Calculated properties

CoPt6Sn [#123], biaxial ε∥ = +2%, (001) plane | DFT (PBEsol) | DOS near EF (about ±0.2 eV): 1.158 states/eV per atom | spin polarisation of the electronic states near the Fermi level: -38.46 % | highest spin magnetic moment among all atomic sites: 2.175 μB | orbital contribution to the magnetic moment of the most magnetic element: 0.054 μB | E_strain: 8.637 meV per atom | average in-plane stress (tensile positive): 4.393 GPa
IrCu3 [#12], biaxial ε∥ = +2%, (001) plane | rVV10 | DOS near EF (about ±0.2 eV): 0.672 states/eV per atom | average band velocity magnitude at EF: 3.776 10⁵ m/s
ordered ZnS0.5Te0.5 [#122] | DFT (PBEsol) | G_Hill: 28.81 GPa | isotropic Young's modulus in the Voigt–Reuss–Hill (VRH) scheme: 74.92 GPa | second-order elastic constant C11: 86.77 GPa | second-order elastic constant C12: 49.53 GPa | second-order elastic constant C13: 50.84 GPa
chalcopyrite copper gallium diselenide [#122], biaxial ε∥ = -0.8%, (110) plane | SevenNet-0 (machine-learned potential) | V/N: 22 Å^3/atom; vs lab value: unstrained CuGaSe2 (I-42d): volume = 21.76 Å³/atom (293 K, diffraction)
CoNi7B4 [#35] | DFT (LDA) (remark: doubtful: it includes the strain energy of another functional's geometry) | formation energy per atom: -0.4 eV atom⁻¹
HfSe [#194] | DFT (PBEsol) | V/N: 19 Å^3/atom
FeIrMnGa [F-43m] | DFT (r2SCAN) | density ρ: 11.45 g/cm^3 | average nearest-neighbor distance: 2.599 Å | cell length a: 6.003 Å | avg. NN distance at the Mn site (8 neighbors): 2.599 Å
TaPt2S2Se4 [#156], -1% strain applied along the [11-20] axis | rev-vdW-DF2 | calculated band gap Eg: 0.0 eV
V10Fe [#12] | DFT (PBEsol) | min. optical phonon freq. at Γ (imag. as negative): 169.8 cm⁻¹
Bi2SbGaTe6 [#160] | DFT (LDA) | DOS near EF (about ±0.2 eV): 0.153 states/eV per atom
RuZn7 [#225], +2% axial strain along [001] at fixed cross-section | DFT (PBEsol) | DOS near EF (about ±0.2 eV): 0.489 states/eV per atom | uniaxial stress σ (positive in tension): 3.486 GPa
BaPt2Sb2 [#139] | SG4 | min. optical phonon freq. at Γ (imag. as negative): -61.55 cm⁻¹
InGaAsSb [#123] | HSE12 | calculated band gap Eg: 0.0 eV
C14H14PtO16 [#2] | DFT (LDA) | effective mass of electrons: 1.77 m_e
AgAl2S4 [#111], ε_biax = +1.5% in the (001) plane, all other strains zero | HISS | DOS near EF (about ±0.2 eV): 0.535 states/eV per atom | E_strain: 3.734 meV per atom | average in-plane stress (tensile positive): 1.664 GPa
Mg6Si2NF [#225], biaxial ε∥ = +1.6%, (111) plane | DFT (r2SCAN) | E_strain: 3.752 meV per atom | average in-plane stress (tensile positive): 2.374 GPa
Na3Ba3As2Bi [P-62m] | SCAN | hole effective mass (harmonic mean over directions): 0.284 m_e
SrMgO4 [#5], biaxial ε∥ = +1.5%, (100) plane | hybrid DFT (HSE06) | calculated smallest direct gap: 5.197 eV | hole effective mass (harmonic mean over directions): 1.829 m_e | median optical transition energy E_med: 12.29 eV | E_strain: 2.967 meV per atom | average in-plane stress (tensile positive): 2.870 GPa
CdZnO2 [Pmmm], at 8 GPa | HSE06+D3 | density ρ: 8.006 g/cm^3 | average nearest-neighbor distance: 2.149 Å | avg. NN distance at the Zn site (4 neighbors): 2.110 Å
211 MAX phase vanadium aluminum carbide | PET-MAD-S 1.6 (machine-learned potential) | V/N: 12 Å^3/atom
Sr2MgCl6 [#12] | SOGGA | effective mass of electrons: 0.45 m_e
CaSbAsO6 [P312] | DFT (PBEsol) | effective mass of electrons: 0.41 m_e
FeCu4S5 [#82] | DFT (r2SCAN) | V/N: 18 Å^3/atom
TaGe [#65] | DFT (LDA) | V/N: 18 Å^3/atom